{"formula": "C6H6ON2S2", "sg": "P21", "xc": "r2SCAN+rVV10", "volume [Å³ per atom]": 11.1, "experiment": "volume = 11.79 Å³/atom (203 K, diffraction)"}
{"formula": "Ag3In2", "sg": "P-3m1", "xc": "r²SCAN", "volume [Å³ per atom]": 21.1}
{"formula": "HgPr2Si2", "sg": "P4/mbm", "xc": "r²SCAN", "volume [Å³ per atom]": 24.1}
{"formula": "Cs2P4SnZn3", "sg": "Ibam", "xc": "r2SCAN+rVV10", "volume [Å³ per atom]": 24.9}
{"formula": "Ge16O48Sr15Zn", "sg": "I4mm", "case": "no spin", "xc": "r2SCANh", "volume [Å³ per atom]": 10.9}
{"formula": "LaNi", "sg": "Cmcm", "xc": "r²SCAN", "volume [Å³ per atom]": 22.7}
{"formula": "FeGa2Pt5", "sg": "Cmmm", "xc": "r²SCAN", "volume [Å³ per atom]": 14.7}
{"formula": "CuNi8O16Zn7", "sg": "C2/m", "xc": "HSE06", "volume [Å³ per atom]": 9.4}